DFT results

1. zirconium silicon sulfide (ZrSiS) (P4/nmm, no. 129): rVV10 isotropic shear modulus 84.2 GPa, isotropic Young's modulus 205 GPa, isotropic Poisson's ratio 0.220, elastic constant C11 245 GPa, elastic constant C12 66.3 GPa, elastic constant C13 77.3 GPa
2. chalcopyrite ZnGeP2 (I-42d): RPBE isotropic shear modulus 47.1 GPa, isotropic Young's modulus 115 GPa, isotropic Poisson's ratio 0.219, elastic constant C11 112 GPa, elastic constant C12 44.9 GPa, elastic constant C13 46.7 GPa
3. delta-molybdenum mononitride (P63mc, no. 186): rVV10 isotropic shear modulus 193 GPa, isotropic Young's modulus 478 GPa, isotropic Poisson's ratio 0.241, elastic constant C11 483 GPa, elastic constant C12 162 GPa, elastic constant C13 214 GPa; vs measured: shear modulus 190 GPa (ultrasonic sound velocities)
4. rhodium (Rh): revTPSS isotropic shear modulus 176 GPa, isotropic Young's modulus 442 GPa, isotropic Poisson's ratio 0.254, elastic constant C11 473 GPa, elastic constant C12 213 GPa, elastic constant C13 213 GPa; vs measured: shear modulus 147 GPa (fcc, 298 K, annealed), Young's modulus 378 GPa (fcc, 293 K, dynamic), Poisson's ratio 0.27, C11 412.6 GPa (single crystal, 300 K), C12 194 GPa (single crystal)
5. BaV6O11 (P63/mmc, no. 194): r2SCAN+rVV10 isotropic shear modulus 96.4 GPa, isotropic Young's modulus 251 GPa, isotropic Poisson's ratio 0.300, elastic constant C11 359 GPa, elastic constant C12 177 GPa, elastic constant C13 130 GPa
6. Tl3AsSe3 (R3m): revPBE+D3 isotropic shear modulus 9.54 GPa, isotropic Young's modulus 25.2 GPa, isotropic Poisson's ratio 0.322, elastic constant C11 37.0 GPa, elastic constant C12 13.9 GPa, elastic constant C13 18.9 GPa; vs measured: C11 33.9 GPa (acoustic velocity)
7. B1 zirconium nitride: DFT-r2SCAN isotropic shear modulus 157 GPa, isotropic Young's modulus 392 GPa, isotropic Poisson's ratio 0.252, elastic constant C11 555 GPa, elastic constant C12 119 GPa, elastic constant C13 119 GPa; vs measured: shear modulus 153 GPa (rock salt, average shear modulus), Young's modulus 510 GPa (fcc), Poisson's ratio 0.22 (sound velocity), C11 471 GPa (295 K, neutron scattering), C12 88 GPa (rock salt)
8. L12 FeNi3: optB88-vdW isotropic shear modulus 92.9 GPa, isotropic Young's modulus 241 GPa, isotropic Poisson's ratio 0.298, elastic constant C11 280 GPa, elastic constant C12 158 GPa, elastic constant C13 158 GPa; vs measured: C11 250.8 GPa (rectangular parallelepiped resonance), C12 148 GPa (298 K)
9. potassium cyanide (KCN) (Pmmn, no. 59): r2SCAN+D3 isotropic shear modulus 6.21 GPa, isotropic Young's modulus 16.8 GPa, isotropic Poisson's ratio 0.350
10. C15 HfV2: revPBE+D3 isotropic shear modulus 7.04 GPa, isotropic Young's modulus 20.8 GPa, isotropic Poisson's ratio 0.478, elastic constant C11 170 GPa, elastic constant C12 152 GPa, elastic constant C13 152 GPa; vs measured: Poisson's ratio 0.37 (300 K, ultrasonic), C11 128 GPa (Laves C15, 200 K), C12 102 GPa (Laves C15, 200 K)
11. cubic barium zirconate (Pm-3m, no. 221): r2SCANh isotropic shear modulus 103 GPa, isotropic Young's modulus 257 GPa, isotropic Poisson's ratio 0.244, elastic constant C11 327 GPa, elastic constant C12 88.0 GPa, elastic constant C13 88.0 GPa; vs measured: shear modulus 103 GPa (cubic perovskite), Young's modulus 240.5 GPa (polycrystal, 96% dense, 298 K), Poisson's ratio 0.31
12. uvarovite (Ca3Cr2Si3O12): B3LYP isotropic shear modulus 94.0 GPa, isotropic Young's modulus 234 GPa, isotropic Poisson's ratio 0.245, elastic constant C11 298 GPa, elastic constant C12 80.7 GPa, elastic constant C13 80.7 GPa; vs measured: shear modulus 92 GPa (uvarovite garnet), C11 304 GPa (uvarovite, garnet, single crystal, 298 K), C12 91 GPa (uvarovite, garnet, single crystal, 298 K)
13. α-strontium: DFT-r2SCAN isotropic shear modulus 4.47 GPa, isotropic Young's modulus 11.9 GPa, isotropic Poisson's ratio 0.331, elastic constant C11 14.5 GPa, elastic constant C12 10.3 GPa, elastic constant C13 10.3 GPa; vs measured: shear modulus 6.03 GPa, Young's modulus 15.7 GPa (α (A1), 298 K), Poisson's ratio 0.28 (fcc, polycrystal, derived from measured elastic moduli), C11 14.7 GPa (single crystal, 298 K), C12 12.04 GPa (from measured phonon spectra)
14. galena (lead sulfide): DFT-r2SCAN isotropic shear modulus 32.1 GPa, isotropic Young's modulus 81.3 GPa, isotropic Poisson's ratio 0.265, elastic constant C11 138 GPa, elastic constant C12 17.5 GPa, elastic constant C13 17.5 GPa; vs measured: shear modulus 33 GPa (cubic, polycrystal, 293 K), Young's modulus 70.2 GPa (300 K, ultrasonic pulse-echo), Poisson's ratio 0.28 (rock salt, ultrasonic sound velocity), C11 127 GPa (rock salt, 300 K), C12 29.8 GPa (300 K)
15. B1 tantalum carbide: HSE06+D3 isotropic shear modulus 266 GPa, isotropic Young's modulus 645 GPa, isotropic Poisson's ratio 0.213, elastic constant C11 878 GPa, elastic constant C12 124 GPa, elastic constant C13 124 GPa; vs measured: shear modulus 220 GPa (B1, 300 K), Young's modulus 560 GPa, Poisson's ratio 0.24 (298 K), C11 595 GPa (B1, single crystal, ultrasonics), C12 150 GPa (B1, single crystal, neutron data)
16. potassium magnesium carbonate (K2Mg(CO3)2) (R-3m, no. 166): DFT (LDA) isotropic shear modulus 27.5 GPa, isotropic Young's modulus 73.4 GPa, isotropic Poisson's ratio 0.335, elastic constant C11 201 GPa, elastic constant C12 64.2 GPa, elastic constant C13 39.8 GPa